Simulation summary

TiPt<sub>2</sub>Se<sub>3</sub>Te<sub>3</sub> (space group No. 157), -1.2% biaxial strain in the (0001) plane
functional: r²SCAN+D3(BJ)
volume: 24.7 Å³/atom

W<sub>3</sub>MoS<sub>8</sub> (space group No. 44)
functional: DFT-LDA
theoretical smallest direct gap: 1.521 eV
measured: Mo0.25W0.75S2 (alloy, P63/mmc): band gap = 2.27 eV (1 layer, 300 K, scanning tunnelling spectroscopy)

Ti2Se3 (space group R-3m), +1% uniaxial strain along [11-20]
functional: r²SCAN+rVV10+SOC
density of states within about 0.2 eV of the Fermi level: 0.774 states/eV per atom

Hf<sub>4</sub>ZrC<sub>4</sub> (space group No. 87)
functional: PET-MAD-S 1.6 (machine-learned potential)
shear modulus (Hill average): 141.8 GPa
Young's modulus (Hill average): 335.0 GPa
elastic constant C11: 371.5 GPa
elastic constant C12: 70.96 GPa
elastic constant C13: 67.84 GPa
elastic constant C33: 420.9 GPa

Rb<sub>2</sub>CuAuI<sub>6</sub> (space group No. 139)
functional: GGA-PBEsol
mean electron effective mass: 0.26 m_e

MgZnIn<sub>2</sub> (space group No. 166), on the lattice of AgZnIn2
functional: GGA-PBEsol
remark: doubtful
mean Fermi velocity: 11.85 10⁵ m/s

MoO3 (space group Cmcm), -1% uniaxial strain along [100]
functional: GW (G0W0 from r²SCAN)
theoretical smallest direct gap: 1.604 eV
measured: MoO3 (orthorhombic alpha-MoO3, Pnma): smallest direct gap = 3.2 eV (nanostructure, diffuse reflectance spectroscopy)

TiMoReS<sub>6</sub> (space group No. 156)
functional: HSE
density of states within about 0.2 eV of the Fermi level: 0.229 states/eV per atom
spin polarisation near the Fermi level: 60.70 %
largest spin moment on one atom: 0.433 μB

Ca3Ni8Ga (space group R3m), at 5 GPa
functional: r²SCAN
volume: 13.6 Å³/atom

Zr<sub>5</sub>Si<sub>2</sub>C<sub>3</sub> (space group No. 166)
functional: r²SCAN
elastic constant C33: 298.9 GPa
elastic constant C44: 127.6 GPa
Poisson's ratio (Hill average): 0.227
longitudinal speed of sound in a polycrystal: 7.375 km/s
transverse speed of sound in a polycrystal: 4.381 km/s
elastic Debye temperature: 577.7 K

Ba<sub>4</sub>Zn<sub>6</sub>TlInSn<sub>8</sub> (space group No. 121)
functional: HSE
volume: 27.3 Å³/atom

L21 NbCo<sub>2</sub>Al
functional: PBEsol+SOC
density of states within about 0.2 eV of the Fermi level: 0.359 states/eV per atom
largest spin moment on one atom: 1.003 μB
largest orbital moment on one atom, in size: 0.036 μB
measured: ordered moment = 0.67 μB (for Co)

Ru4Rh3Co (space group Pm)
functional: MACE-MPA-0 (machine-learned potential)
formation energy: 0.05 eV/atom

Sr<sub>3</sub>Y<sub>2</sub>MoO<sub>9</sub> (space group No. 164)
functional: GGA-PBEsol
formation energy: -2.92 eV/atom

Co<sub>5</sub>NiAl<sub>6</sub> (space group No. 65), on the lattice of Ru5NiAl6
functional: r²SCAN
density of states within about 0.4 eV of the Fermi level: 0.512 states/eV per atom
spin polarisation near the Fermi level: 1.98 %
largest spin moment on one atom: 0.913 μB

CuAsSeTe (space group No. 166)
functional: DFT-LDA
remark: doubtful: the gap is so narrow that the bands may be crossed or inverted
theoretical smallest direct gap: 0.355 eV